DFT results

compound & symmetry & method & remark & result & experimental value \\
\hline
RaCaSbH(001) surface & P4/nmm & r2SCAN+rVV10 & - & E_vac − E_VBM 2.38 eV & - \\
Ag₂BeCl₄ & Fd3̄m & r2SCAN+rVV10 & - & ΔH_f -1.07 eV atom⁻¹ & - \\
Pt2AuGa & P4/nmm & DFT-r2SCAN & - & volume per atom 15.5 Å^3/atom & - \\
NaBa₂H₅ & Cccm & DFT-r2SCAN & - & density ρ 3.76 g/cm³; signed distance to the hull of all other phases (positive above) 8 meV atom⁻¹; cohesive energy E_c 2.65 eV atom⁻¹ & - \\
C in Al24Ga24N48 & - & HSE (32% exact exchange) & - & mixing energy with respect to the strain-free binaries 11 meV per cation & - \\
InSe: monolayer InSe with 3 S added and 1 Se removed, structure 364dbe & - & PBEsol & - & energy difference ΔE with respect to the starting configuration -1.93 eV & - \\
rock-salt AgCl & Fm3̄m & r2SCAN+rVV10 & - & density ρ 5.72 g/cm³; signed distance to the hull of all other phases (positive above) -49 meV atom⁻¹; cohesive energy E_c 2.91 eV atom⁻¹ & density = 5.56 g/cm³ (face centered cubic), cohesive energy = 127.2 kcal/mol (298 K) \\
AlN, doped with 10^16.1 cm⁻³ Mg, grown at 1100 °C with anion share 1 and 10^0 bar of hydrogen, annealed at 600 °C & - & r2SCAN & hydrogen from H2 or its compound with the anion, whichever gives it the lower chemical potential; an upper limit & log10 of the compensating charge density in cm⁻³ 12 & - \\
TaRhTe2 & P3m1 & r2SCAN+rVV10 & - & ΔH_f -0.48 eV atom⁻¹ & - \\
HfPdPb & P4mm & r2SCAN+rVV10 & - & calculated E_gap 0.00 eV & - \\
orthorhombic BaTiO₃ & - & r2SCAN+rVV10 & - & volume per atom 12.8 Å^3/atom & volume = 12.87 Å³/atom (diffraction) \\
Ca₄CdO₅ & I4/m & r2SCAN+rVV10 & - & density ρ 4.35 g/cm³; signed distance to the hull of all other phases (positive above) 0 meV atom⁻¹; cohesive energy E_c 5.34 eV atom⁻¹ & - \\